DFT results

Crystal  Space group  System  observed  Method  Result
CdI2-type hafnium disulfide  -  -  -  PBE+D3(BJ)  stiffness matrix element C33 44.47 GPa; stiffness matrix element C44 12.54 GPa; VRH Poisson's ratio 0.210
TiSSe  P-3m1  -  -  r2SCAN+D3(BJ)  stiffness matrix element C33 45.85 GPa; stiffness matrix element C44 15.12 GPa; VRH Poisson's ratio 0.212
tin carbide  P6_3mc  -  -  PBE  stiffness matrix element C33 274.6 GPa; stiffness matrix element C44 73.80 GPa
Cu2GaO4Sc  P-3m1  -  -  PBEsol  stiffness matrix element C33 446.1 GPa; stiffness matrix element C44 23.91 GPa; VRH Poisson's ratio 0.352; speed of sound (longitudinal, polycrystalline) 6.458 km s⁻¹; S-wave velocity of the polycrystalline material 3.086 km s⁻¹; Debye temperature (elastic) 454.8 K
Cs2RbCl3  I4/mmm  -  -  PBE  stiffness matrix element C33 27.91 GPa; stiffness matrix element C44 4.31 GPa
AlAs2Ga2N  P3m1  -  -  PBEsol  stiffness matrix element C33 191.9 GPa; stiffness matrix element C44 38.89 GPa; VRH Poisson's ratio 0.309; empirical-model Hv 5.841 GPa; speed of sound (longitudinal, polycrystalline) 5.298 km s⁻¹; S-wave velocity of the polycrystalline material 2.783 km s⁻¹
selenium  P3_121  -  C33 = 76.1 GPa (trigonal, single crystal, 298 K), C44 = 14.9 GPa (hexagonal, single crystal, 300 K), Poisson's ratio = 0.27 (from measured elastic constants, ultrasonic)  PBE+D3  stiffness matrix element C33 87.20 GPa; stiffness matrix element C44 26.57 GPa; VRH Poisson's ratio 0.204
GaN3Y2  P-3m1  at 10 GPa  -  r2SCAN  stiffness matrix element C33 394.5 GPa; stiffness matrix element C44 101.8 GPa
InGa2N3  P3m1  -  -  LDA  stiffness matrix element C33 361.5 GPa; stiffness matrix element C44 66.89 GPa
ilmenite-type MgGeO3  R-3  on the lattice of MgTiO3  unstrained MgGeO3 (ilmenite structure, R-3): longitudinal speed of sound = 7.97 km/s (polycrystal), transverse speed of sound = 4.21 km/s (polycrystal)  LDA  stiffness matrix element C33 268.7 GPa; stiffness matrix element C44 78.35 GPa; VRH Poisson's ratio 0.248; speed of sound (longitudinal, polycrystalline) 7.638 km s⁻¹; S-wave velocity of the polycrystalline material 4.424 km s⁻¹; Debye temperature (elastic) 681.4 K
ordered CdSe0.5Te0.5  P3m1  -  -  PBEsol  stiffness matrix element C33 77.12 GPa; stiffness matrix element C44 12.05 GPa; VRH Poisson's ratio 0.360; speed of sound (longitudinal, polycrystalline) 3.362 km s⁻¹; S-wave velocity of the polycrystalline material 1.573 km s⁻¹; Debye temperature (elastic) 168.0 K
wurtzite indium phosphide  -  -  InP (F-43m): longitudinal speed of sound = 5.13 km/s; InP (zinc blende, F-43m): microindentation hardness = 430 kgf/mm², or 4.22 GPa (20 g load, PMT-3 microhardness tester); InP (zincblende, F-43m): Poisson's ratio = 0.369 (single crystal, 300 K, stress and transverse strain within {111} plane, from measured elastic constants, ultrasonic wave velocities), transverse speed of sound = 3.103 km/s (300 K, one of two shear modes)  LDA  stiffness matrix element C33 138.1 GPa; stiffness matrix element C44 27.56 GPa; VRH Poisson's ratio 0.296; empirical-model Hv 5.046 GPa; speed of sound (longitudinal, polycrystalline) 4.863 km s⁻¹; S-wave velocity of the polycrystalline material 2.616 km s⁻¹
Cl4CsMnRb  I4mm  spins ferromagnetic  -  PBE  stiffness matrix element C33 31.71 GPa; stiffness matrix element C44 5.12 GPa; maximum site-projected spin moment 4.469 Bohr magnetons; VRH Poisson's ratio 0.305; speed of sound (longitudinal, polycrystalline) 3.037 km s⁻¹; S-wave velocity of the polycrystalline material 1.610 km s⁻¹
ordered Cd0.5Zn0.5S  P3m1  -  -  PBE  stiffness matrix element C33 115.5 GPa; stiffness matrix element C44 19.31 GPa; VRH Poisson's ratio 0.331; speed of sound (longitudinal, polycrystalline) 4.529 km s⁻¹; S-wave velocity of the polycrystalline material 2.274 km s⁻¹; Debye temperature (elastic) 266.8 K
2H-WSe2  P63/mmc  -  WSe2 (2H, P63/mmc): C33 = 52.1 GPa (few layers, 300 K, Raman spectroscopy with linear chain analysis), C44 = 18.6 GPa (few layers, 300 K, Raman spectroscopy with linear chain analysis)  optB88-vdW  stiffness matrix element C33 51.03 GPa; stiffness matrix element C44 16.72 GPa; VRH Poisson's ratio 0.215
Na2TaNbO6  R3  -  -  PBEsol  stiffness matrix element C33 220.6 GPa; stiffness matrix element C44 51.82 GPa